- rhombohedral RhAgSe₂ [#166], same cell size and shape as NaRhSe₂: v2-sregTM (remark: doubtful: the gap is so narrow that the bands may be crossed or inverted) calculated lowest direct bandgap 0.435 eV
- monoclinic AlIn₂TeSe₂ [#8], (001) biaxial strain, ε = -3%: HSE06+D3 calculated lowest direct bandgap 2.162 eV, E(ε) − E(0) 15.55 meV atom⁻¹, avg. in-plane stress (+ = tension) -2.848 GPa
- tetragonal LiNa₂PSe₄ [#82]: HSE06 calculated lowest direct bandgap 2.473 eV, mh* (harmonic average over directions) 0.922 m0, median optical transition energy 6.814 eV
- trigonal Bi₂UO₆ [#164], (0001) biaxial strain, ε = +1%: PBEsol+SOC calculated lowest direct bandgap 1.569 eV
- trigonal Cd₃BeMg₂Se₆ [#156]: GLLB-SC calculated lowest direct bandgap 2.135 eV
- NaZrPO5 [C2/c]: HSE06 calculated lowest direct bandgap 5.959 eV
- triclinic C₄H₈N₁₀O₈ [#2], (010) biaxial strain, ε = -0.8%: ωB97X calculated lowest direct bandgap 8.656 eV
- Mg6Te5Se [C2/m], -1.2% uniaxial strain along [010]: PBEsol calculated lowest direct bandgap 0.591 eV
- cubic LaAgRb₂Cl₆ [#225], under biaxial strain of +1.5% in the (110) plane, other dimensions fixed: HSE06@PBE calculated lowest direct bandgap 5.544 eV
- tetragonal CoLaO₃ [#127]: r2SCAN (remark: doubtful: the gap is so narrow that the bands may be crossed or inverted) calculated lowest direct bandgap 0.574 eV; vs measured: CoLaO3 (R-3c): band gap 0.3 eV
- C14H16N2Te6 [P-1], at 4 GPa: HISS calculated lowest direct bandgap 1.215 eV, mh* (harmonic average over directions) 1.192 m0
- monoclinic RuO₄ [#15], (001) biaxial strain, ε = +2%: evGW0@PBEsol calculated lowest direct bandgap 5.382 eV
- monoclinic HfS₃ [#11], +1% uniaxial strain parallel to [010]: SCAN0 calculated lowest direct bandgap 2.963 eV; vs measured: HfS3 (monoclinic ZrSe3-type, P21/m): smallest direct gap 2.3 eV (nanostructure, UV-vis-NIR absorption)
- rhombohedral Al₂Hg₃Se₆ [#146]: GW (G0W0 from r²SCAN) calculated lowest direct bandgap 1.562 eV
- Cd5MgTe5S [Cm]: r2SCAN (remark: doubtful: the gap is so narrow that the bands may be crossed or inverted) calculated lowest direct bandgap 0.391 eV
- monoclinic AuK₂Rb₂Br₂Cl [#10], (001) biaxial strain, ε = +1.2%: PBEsol calculated lowest direct bandgap 3.252 eV